First-principles data

Task: estimate the GGA-PBEsol result for YZr2Zn (P4mm).
Answer: V/N 22.0 Å³/atom

Task: estimate the GGA-PBEsol result for Sn₅Si₃C₄Ge₄ (Cm, No. 8).
Answer: V/N 18.9 Å³/atom

Q: What does r²SCAN give for NaAg₄Cl₅ (I4/mmm, No. 139)?
A: The V/N is 21.4 Å³/atom.

Q: What does MACE-MPA-0 (machine-learned potential) give for NiCu (Pnma)?
A: The V/N is 11.4 Å³/atom.

Q: What does MACE-MPA-0 (machine-learned potential) give for Rb₃MoSe₄ (I4̄3m, No. 217)?
A: The V/N is 36.7 Å³/atom.

Experiment gives GaP (F-43m) a volume of 20.24 Å³/atom (diffraction).
Q: What does PET-MAD-S 1.6 (machine-learned potential) give for GaP (gallium phosphide) (P4₂/mnm, No. 136)?
A: The V/N is 21.3 Å³/atom.

Q: What does PET-OMAD-S+D3(BJ) (machine-learned potential) give for Mg₃HfTi₂N₆ (C2/m, No. 12)?
A: The V/N is 9.9 Å³/atom.

Task: estimate the PET-MAD-S 1.6 (machine-learned potential) result for LaAgF4 (P4/mmm).
Answer: V/N 15.8 Å³/atom

In the lab, Cd2Nb2O7 (Fd-3m) shows a volume of 12.67 Å³/atom (diffraction).
Task: estimate the SevenNet-l3i5 (machine-learned potential) result for Cd₂Nb₂O₇ (cadmium pyroniobate) (C2/m, No. 12).
Answer: V/N 16.1 Å³/atom

Task: estimate the r²SCAN result for SnSiGe₂ (P3̄m1, No. 164).
Answer: V/N 25.1 Å³/atom

Task: estimate the r²SCAN result for Cs₂H₂SSe (P1̄, No. 2).
Answer: V/N 32.8 Å³/atom

Task: estimate the SevenNet-l3i5 (machine-learned potential) result for Ir₇NiSn₄ (C2/m, No. 12).
Answer: V/N 16.3 Å³/atom